## MgZnO<sub>2</sub> [Cm]
HSE06+D3(BJ)-ATM results
theoretical smallest direct gap: 3.789 eV
observed: MgZnO2 (alloy, P63mc): band gap 4.5 eV (film)

## CaCd<sub>2</sub>As<sub>2</sub> [P-3m1]
GW (G₀W₀@PBE) results
theoretical smallest direct gap: 0.608 eV

## wurtzite zinc telluride
GW (G₀W₀@PBE) results
theoretical smallest direct gap: 1.973 eV
observed: ZnTe (P63mc): band gap 2.3 eV (nanostructure, micro-photoluminescence of single nanowires at room temperature)

## GaB<sub>5</sub>N<sub>6</sub> [P-62m], (11-20) biaxial strain, ε = -1.6%
r2SCAN+D3(BJ) results
theoretical smallest direct gap: 4.482 eV

## Al<sub>2</sub>PAs [R3m], (0001) biaxial strain, ε<sub>∥</sub> = +2%, ε<sub>⊥</sub> = 0
GW (G₀W₀@PBE) results
theoretical smallest direct gap: 2.769 eV

## tetragonal zinc fluoride
PBEsol0 results
theoretical smallest direct gap: 6.698 eV
observed: band gap 7.0 eV

## cubic perovskite strontium titanate, (110) biaxial strain, ε = -2.4%
GW (G₀W₀@PBE) results
theoretical smallest direct gap: 3.469 eV
observed: unstrained SrTiO3 (Pm-3m): smallest direct gap 3.85 eV (spectroscopic ellipsometry at room temperature)

## MgSnGe<sub>2</sub>N<sub>4</sub> [Cm]
PBEsol results
theoretical smallest direct gap: 1.435 eV